[HSE06] S3Zr2 in C2/m: calculated E_gap = 0.00 eV
[HSE06] Ba2CdBr6 in P21/c: calculated E_gap = 4.65 eV
[r2SCAN] O32SnZr15 in P1: calculated E_gap = 4.01 eV
[HSE06] HfCuGe2 in P4/nmm: calculated E_gap = 0.00 eV; vs experiment: band gap = 0 eV (a metal, no gap)
[r2SCAN+U] Ca2Fe7O11 in C2/m: calculated E_gap = 0.42 eV
[DD-r2SCANH with spin-orbit coupling] AsLaO3 in P21/m: calculated E_gap = 4.74 eV
[r2SCAN] C2NZr6 in P42/mnm: calculated E_gap = 0.00 eV
[r2SCAN+rVV10] Sn2O(CN2) (tin(II) oxide carbodiimide) in Pccn: calculated E_gap = 1.33 eV